Computed values

Q: What does PBEsol give for CdVO3 (space group Cmcm)?
A: The formation enthalpy is -1.89 eV per atom.

Task: estimate the MACE-MPA-0 (machine-learned potential) result for ScBN2 (space group #160).
Answer: formation enthalpy -0.74 eV per atom

Task: estimate the PBEsol result for LiLaTi2O6 (space group #121) (at 9 GPa) (remark: doubtful).
Answer: harmonic mean of the directional hole effective masses 2.897 m₀

Q: What does PBEsol give for Co3Te4 (space group #227) (+3% biaxial strain parallel to (001))?
A: The average DOS within approximately ±0.4 eV of the Fermi level is 0.706 states/eV per atom and the maximum site-projected spin moment is 0.002 μ_B.

Task: estimate the PBEsol result for La2O3 (space group #191) (initial space group P-62m).
Answer: formation enthalpy -3.27 eV per atom
In experiments on La2O3 (A-type, P-3m1), the formation enthalpy is -1794 kJ/mol.

Task: estimate the GFN1-xTB (tight binding) result for Ge3C5 (space group #215).
Answer: modulus of rigidity (Hill average) 142.4 GPa, Hill-averaged Young's modulus 350.0 GPa, second-order elastic constant C11 367.5 GPa, second-order elastic constant C12 138.8 GPa, second-order elastic constant C44 164.9 GPa and ν_H 0.229

Q: What does GFN1-xTB (tight binding) give for 2H-WSe2 (space group #194) (+1.6% biaxial strain parallel to (0001))?
A: The computed band gap E_g is 1.36 eV.
In the lab, unstrained WSe2 (P63/mmc) shows a band gap of 1.2 eV (indirect).

Q: What does PET-MAD-S 1.6 (machine-learned potential) give for CdZnS2 (space group R3m) (remark: without LO-TO splitting)?
A: The highest-frequency Γ mode without LO–TO splitting is 329 cm⁻¹.

Task: estimate the PBEsol result for Nd2MnO4 (space group #69).
Answer: maximum site-projected spin moment 3.069 μ_B

Q: What does PET-MAD-S 1.6 (machine-learned potential) give for B2 TiRh (space group #221) (remark: doubtful: the cell is unstable against strain in DFT)?
A: The compression modulus is 163 GPa.

Task: estimate the PBEsol result for PdNi3Ge2Si2 (space group Pm).
Answer: average DOS within approximately ±0.2 eV of the Fermi level 0.339 states/eV per atom

Q: What does PBEsol give for ordered In0.5Ga0.5P (space group #31) (-1% strain applied along the [100] axis)?
A: The m_e* is 0.08 m₀.
Measurements on In0.5Ga0.5P (alloy, F-43m) find an electron mass of 0.092 m_e (film, optically detected cyclotron resonance).